Simulation summary

PBE0@PBE gives 3C-germanium carbide a computed VBM–CBM gap of 3.0 eV.
r2SCAN+rVV10 gives CdI2-type hafnium(IV) selenide a computed VBM–CBM gap of 0.8 eV. Experiment gives HfSe2 (P-3m1) a band gap of 1.13 eV (1T octahedral layered).